DFT results

Ba1 Bi2 Hf1 O8 (#12) was studied in r2SCAN meta-GGA, where its cell volume per atom equals 16.0 Å3/atom.
Within SevenNet-0 (machine-learned potential), 2H-Au ([11-20] axis strained uniaxially by +0.5%) is found to have a cell volume per atom of 18.2 Å3/atom. Experimentally, unstrained Au (P63/mmc) has a volume of 17.77 Å³/atom (diffraction).
Sb1 Ti1 Zn1 (#129) was studied in DFT-LDA, where its cell volume per atom equals 18.1 Å3/atom.
Within DFT-LDA, Nb1 Si2 (#63) is found to have a cell volume per atom of 14.5 Å3/atom. Experiment gives Nb1 Si2 (P6222) a volume of 14.60 Å³/atom (diffraction).
Within DFT (PBEsol), Ag2 Ba1 Mg2 (#139) is found to have a cell volume per atom of 25.6 Å3/atom.
Within CHGNet 0.3.0 (machine-learned potential), Ga1 Li1 S1 Se1 (#24) is found to have a cell volume per atom of 22.3 Å3/atom.
Within HISS, Ga2 Gd1 Sr1 Zn2 (#164) is found to have a cell volume per atom of 22.9 Å3/atom.
Al2 Ga1 In3 Sb6 (#157) (biaxially strained by -0.75% in the (0001) plane) was studied in DFT (PBEsol), where its cell volume per atom equals 31.3 Å3/atom.